vdW-DF2 predicts that alpha-bismuth(III) telluride has a calculated minimum direct band gap of 0.39 eV. Measurements on it find a smallest direct gap of 0.18 eV.
LAK gives CsCl-type TlI (Pm-3m) a cell parameter a of 4.361 Å. In the lab, it shows a = 4.198 Å (CsCl type).
r2SCAN predicts that phenakite (beryllium silicate) has a high-frequency dielectric constant of 2.74.
r2SCAN gives antimony arsenide (SbAs) (R3m) a mean atomic volume of 26.7 A^3/atom. When SbAs (R-3m) is measured, the volume is 25.35 Å³/atom (diffraction).
revPBE+D3, Reuss's bound, as under hydrostatic pressure gives manganese metasilicate clinopyroxene (remark: D3 may have made this false) an incompressibility of 48 GPa. As measured, it has a bulk modulus of 102 GPa (clinopyroxene P21/c).
vdW-DF3-opt2 gives tetragonal BaC2 (I4/mmm) an enthalpy of formation of 0.02 eV per atom. Experimentally, BaC2 (I4/mmm) has a formation enthalpy of -17.7 kcal/mol (298 K).
HSEsol predicts that hexagonal lanthanum(III) oxide has an isotropic modulus of rigidity of 47.1 GPa, a tensile modulus (isotropic) of 126 GPa, a ν (polycrystalline) of 0.339, an elastic stiffness coefficient c<sub>11</sub> of 230 GPa, an elastic stiffness coefficient c<sub>12</sub> of 136 GPa and an elastic stiffness coefficient c<sub>13</sub> of 90.3 GPa.
vdW-DF3-opt2 gives L21-AlTiNi<sub>2</sub> an enthalpy of formation of -0.64 eV per atom.
r2SCAN gives rutile MgF2 (P42/mnm) an incompressibility of 105 GPa. In the lab, it shows a bulk modulus of 101.9 GPa (adiabatic).
r2SCAN predicts that Cr3Si-type AlMo<sub>3</sub> has an E<sub>coh</sub> of 5.38 eV per atom.
r2SCAN gives Mo<sub>10</sub>Ag<sub>6</sub>O<sub>33</sub> (P-1) (r2SCAN+rVV10 optimized structure) a high-frequency dielectric constant of 5.18.
r2SCAN gives PbVO<sub>5</sub>SeF (Pbca) a calculated VBM–CBM gap of 3.02 eV. As measured, PbVO5SeF (orthorhombic) has a band gap of 2.69 eV.
r2SCAN+rVV10 gives CdBi<sub>2</sub>S<sub>4</sub> (C2/m) an enthalpy of formation of -0.55 eV per atom.
PBE+D3 predicts that perovskite yttrium orthoferrite has a frequency of the highest optical mode at Γ with LO–TO splitting of 556 cm^-1.
PBEsol gives SrBi2Nb2O9 (Cmc21) (remark: the highest of several in any direction) a LO(Γ) frequency of 870 cm^-1.
optB88-vdW gives 3C-gallium(III) phosphide a longitudinal sound velocity of 5.99 km/s, a shear wave velocity of 3.56 km/s and a Debye temperature (Θ<sub>D</sub>) of 423 K. As measured, it has a longitudinal speed of sound of 6.32 km/s (298 K), a transverse speed of sound of 3.75 km/s and a Debye temperature of 460 K (zincblende, 300 K).
vdW-DF3-opt2 gives Co<sub>2</sub>Sr<sub>2</sub>O<sub>5</sub> (Ima2) an isotropic modulus of rigidity of 50.1 GPa, a tensile modulus (isotropic) of 131 GPa, a ν (polycrystalline) of 0.304, an elastic stiffness coefficient c<sub>11</sub> of 162 GPa, an elastic stiffness coefficient c<sub>12</sub> of 92.9 GPa and an elastic stiffness coefficient c<sub>13</sub> of 85.7 GPa.
r2SCAN+rVV10 gives wurtzite CdSe (P63mc) (remark: the highest of several in any direction) a LO(Γ) frequency of 206 cm^-1. When CdSe (P63mc) is measured, the zone-centre LO phonon is 210 cm⁻¹ (hexagonal, 298 K).
r2SCAN+D3 predicts that clathrate-I Au<sub>3</sub>Ba<sub>4</sub>Ge<sub>20</sub> has an enthalpy of formation of -0.37 eV per atom.
vdW-DF-cx gives Na2MoO4 (Fd-3m) a cell parameter a of 9.146 Å. Measurements on it find a = 9.109 Å (298 K, time-of-flight neutron powder diffraction).
r2SCANh predicts that Th<sub>2</sub>Cu<sub>3</sub>K<sub>3</sub>S<sub>7</sub> (Cmcm) (geometry: r2SCAN) has a calculated VBM–CBM gap of 2.25 eV. In the lab, Th2Cu3K3S7 (Cmcm) shows an optical gap of 2.49 eV (at an unstated temperature, by optical spectroscopy).
r2SCAN+rVV10 gives Hg<sub>3</sub>Se<sub>2</sub>Br<sub>2</sub> (C2/m) a mean atomic volume of 28.9 A^3/atom. In the lab, it shows a volume of 28.79 Å³/atom (diffraction).
LAK gives double perovskite barium zinc tungstate an enthalpy of formation of -2.74 eV per atom.
revTPSS predicts that Cu<sub>4</sub>KAsS<sub>4</sub> (P2<sub>1</sub>) has a mean atomic volume of 19.0 A^3/atom. In the lab, it shows a volume of 19.65 Å³/atom (293 K, diffraction).